Crystal  Space group  Functional  Result  measured
BaS (barium monosulfide)  P6_3/mmc  OFR2  volume 31.3 Å³/atom  BaS (Fm-3m): volume = 32.58 Å³/atom (diffraction)
Cu4 Ti3  I4/mmm  AM05  formation energy -0.13 eV/atom  formation enthalpy = -68 kJ/mol (calorimetry)